* ordered AlSb0.5P0.5 in I-42d: a fit to the RPA's screening (on r²SCAN's bands) inverse screening length 1.17 Å⁻¹
* Y6Rh2C in P21/c: r2SCAN meta-GGA net magnetic moment μ 0.00 μ_B/atom
* beta-gadolinium dihydride, N(i) center: r2SCAN meta-GGA binding energy for single-N insertion 1.64 eV, lattice volume expansion due to a single nitrogen interstitial 2.4 Å3, change in the cell's net magnetic moment due to a single nitrogen interstitial 0.00 μ_B
* 3R-CuRhO2: HSE06 hybrid DFT calculated energy gap 2.25 eV; vs lab value: band gap = 1.9 eV (3-layer polytype, powder, absorption edge in diffuse reflectance)
* Hf3GeC2 in P6_3/mmc: r2SCAN meta-GGA shear modulus μ 130 GPa, tensile modulus 316 GPa
* cubic iron germanide, (110) face: r2SCAN meta-GGA electron work function 4.87 eV
* CuGa2AsSe2 in I-4m2: r²SCAN+rVV10, for its lowest face surface energy 0.49 J/m², ionization potential of the surface 4.90 eV
* Tb2FeCo3 in R-3m: r2SCAN meta-GGA (remark: 4f moments left out) net magnetic moment μ 0.83 μ_B/atom